DFT results

PBE predicts that LaI3 (P63/m) (remark: without LO-TO splitting) has a highest zone-center phonon of 119 cm-1.
PBE predicts that ZrVSi2 (R-3m) has a formation energy of -0.4 eV/atom.
WC predicts that cesium hexaiodostannate(IV) double perovskite (-3% biaxial strain in (001), no Poisson relaxation) has an energy relative to the unstrained cell of 10.05 meV/atom and a mean in-plane stress, positive in tension of -1.505 GPa.
WC gives nickel (Fm-3m, cubic) a density of states within about 0.2 eV of the Fermi level of 1.621 states/eV per atom, a mean Fermi velocity of 2.965 10⁵ m/s, a spin polarisation near the Fermi level of -79.47 %, a shear modulus (Hill average) of 107.3 GPa, a Young's modulus (Hill average) of 278.2 GPa and an elastic constant C11 of 318.1 GPa. Measurements on it find a shear modulus of 76 GPa (fcc), a Young's modulus of 207 GPa (fcc, average) and a C11 of 246.5 GPa (fcc).
PBE gives CoMnNi5Pt (Pmmm, orthorhombic) a density of states within about 0.2 eV of the Fermi level of 1.280 states/eV per atom, a spin polarisation near the Fermi level of -31.38 % and a largest spin moment on one atom of 3.081 μB.
PBEsol gives GeO8Sn3 (C2/m, monoclinic) a volume of 11 Å³/atom.
PBE gives Ag3In2Sn2 (C2/m, monoclinic) (+0.75% [100]/[010] shear strain) a mean distance to the nearest neighbour of 2.951 Å, a shortest distance from Ag to its first shell of neighbours of 2.932 Å and a longest distance from Ag to its first shell of neighbours of 2.991 Å.
PBE+U predicts that NaSrCo2F7 (Imma) has a volume of 14 Å³/atom.
rVV10 predicts that LaNi2Si2 (I4/mmm, tetragonal) has a density of states within about 0.2 eV of the Fermi level of 0.768 states/eV per atom.
vdW-DF-C09 predicts that FeGa4La2Ni (Amm2, orthorhombic) (remark: doubtful: it includes the strain energy of another functional's geometry) has a formation energy of -0.5 eV/atom.
rSCAN predicts that a nanosheet of GeSb2SeTe3 (remark: doubtful) has an ionization potential of 5.3 eV.
PBE gives Cu3Mn (Pmmm) (remark: not the ground state; doubtful: it includes the strain energy of another functional's geometry) a formation energy of 0.1 eV/atom.
r²SCAN+rVV10 predicts that Na2FeO3 (Cmc21) has a magnetic moment of 0.0 μB/atom.
MACE-MPA-0+D3(BJ) (machine-learned potential) predicts that InGaSSe (R3m) has a volume of 26 Å³/atom.
mBJ predicts that PZT 50/50 (Amm2, orthorhombic) (remark: doubtful) has an electron effective mass of 1.20 m_e.
SevenNet-0 (machine-learned potential) gives Mg4O5Zn (R-3m, rhombohedral) a lowest optical phonon at the zone centre (negative if imaginary) of 100.9 cm⁻¹.
r2SCAN gives CGe4Si5 (R3m, rhombohedral) (+2% [0001] uniaxial strain, lateral dimensions fixed) a density of states within about 0.2 eV of the Fermi level of 0.054 states/eV per atom, an energy relative to the unstrained cell of 5.099 meV/atom and a uniaxial stress, positive in tension of 4.280 GPa.
optB88-vdW predicts that W2Nb2Se7Te (Pm) has a formation energy of -0.6 eV/atom.
PBEsol gives Al3PAsSb (P3m1) (remark: doubtful) a mean electronic relative permittivity of 10.16 and a long-wavelength refractive index (mean over directions) of 3.187.
WC gives layered hexagonal aluminum nitride a theoretical band gap of 3.6 eV. When AlN (P63mc) is measured, the band gap is 6.1 eV (direct).
PBEsol gives lithium zirconium nitride (P-3m1, trigonal) (+3% [11-20] uniaxial strain, lateral dimensions fixed) a lowest optical phonon at the zone centre (negative if imaginary) of 173.9 cm⁻¹ and a mean electronic relative permittivity of 7.713.
PBE+D3(BJ) predicts that alpha-magnesium dichloride has a bulk modulus of 22 GPa.
PBE+rVV10L predicts that a nanosheet of Se4SnZr (in-plane ε_xx = ε_yy = +1.5%) has a theoretical band gap of 0.0 eV.
PET-OMAD-S (machine-learned potential) gives gamma-NOTa (-0.8% biaxial strain parallel to (001)) a volume of 13 Å³/atom. As measured, unstrained NOTa (C2/m) has a volume of 13.51 Å³/atom (diffraction).
PET-OMat-S (machine-learned potential) predicts that Ta2NbSi6 (C222) (+1% biaxial strain in the (001) plane) has an energy relative to the unstrained cell of 3.183 meV/atom and a mean in-plane stress, positive in tension of 3.388 GPa.
PBEsol gives Mn2Sb2Sc (P-3m1, trigonal) (+2.4% biaxial strain parallel to (0001)) a strain normal to the (0001) plane of -2.271 %.
GLLB-SC predicts that β-cuprous chloride (under uniaxial strain of -3% in the [11-20] direction) has a theoretical band gap of 2.5 eV. In the lab, unstrained CuCl (zincblende, F-43m) shows a band gap of 3.4 eV.
PET-OMat-S (machine-learned potential) gives AlAs2B3N2 (R3m, rhombohedral) a volume of 11 Å³/atom.
PET-OMAD-S (machine-learned potential) gives Al7As6Sb (R3m, rhombohedral) an elastic constant C44 of 30.92 GPa.
r2SCAN gives CaHf2O6Sr (P4/mmm, tetragonal) a theoretical band gap of 4.2 eV.
PBE predicts that As3Cs5Sr2 (I4/mmm, tetragonal) (+1.5% biaxial strain in (100), no Poisson relaxation) has an energy relative to the unstrained cell of 1.831 meV/atom and a mean in-plane stress, positive in tension of 0.459 GPa.
PBE predicts that magnesium aluminum oxide (Imma, orthorhombic) (+1.2% biaxial strain parallel to (010)) has a volume of 10 Å³/atom. In experiments on unstrained MgAl2O4 (Fd-3m), the volume is 9.45 Å³/atom (diffraction).